DFT results

Formula  Symmetry  Case  Functional  Remark  Result  expt.
hexagonal Co₂NiSiGe  P-6m2  -  HSE  -  formation energy 0.04 eV per atom  -
rhombohedral PtF₃  R-3c  -  GGA-PBEsol  -  calculated band gap 0.00 eV  -
monoclinic TlAgSe₂  C2/m  -  HSE  doubtful: this method may have relaxed the cell to another structure than the given one  volume 23.9 Å³ per atom  TlAgSe2 (P-31m): volume 28.01 Å³/atom (diffraction)
monoclinic Ga₅InTe₄  Cm  -  r²SCAN  -  formation energy -0.19 eV per atom  -
Ti2VAu  Ama2  -  r²SCAN  doubtful: the average over energy may be far from the value at the Fermi level itself, and can even change the other way  density of states within about 0.2 eV of the Fermi level 0.788 states/eV per atom  -
tetragonal Au₂Ta  I4/mmm  -  r²SCAN  -  density 18.41 g/cm³; mean distance to the nearest neighbour 2.824 Å; lattice constant a 3.413 Å; lattice constant c 8.907 Å; mean distance from the Ta site to its 10 nearest neighbours 2.864 Å  -
orthorhombic CuPd₄La  Cmmm  -  r2SCAN-L  -  density of states within about 0.2 eV of the Fermi level 0.444 states/eV per atom  -
tetragonal Hf₄AlN₄  I4/m  -  PET-OMat-S (machine-learned potential)  -  lowest optical phonon at the zone centre (negative if imaginary) 120.4 cm⁻¹  -
Ti3FeRh2  P4/mmm  -  HSE  -  calculated band gap 0.00 eV  -
rhombohedral SnAu₂Sb  R-3m  -  r²SCAN  -  volume 23.1 Å³ per atom  -
V2MoIr  P4/mmm  -  r2SCAN+SOC  -  formation energy -0.38 eV per atom  -
orthorhombic Al₆Ga₃ZrHf₂  Fmmm  P = 6 GPa  PET-OMat-S (machine-learned potential)  -  lowest optical phonon at the zone centre (negative if imaginary) 75.77 cm⁻¹  -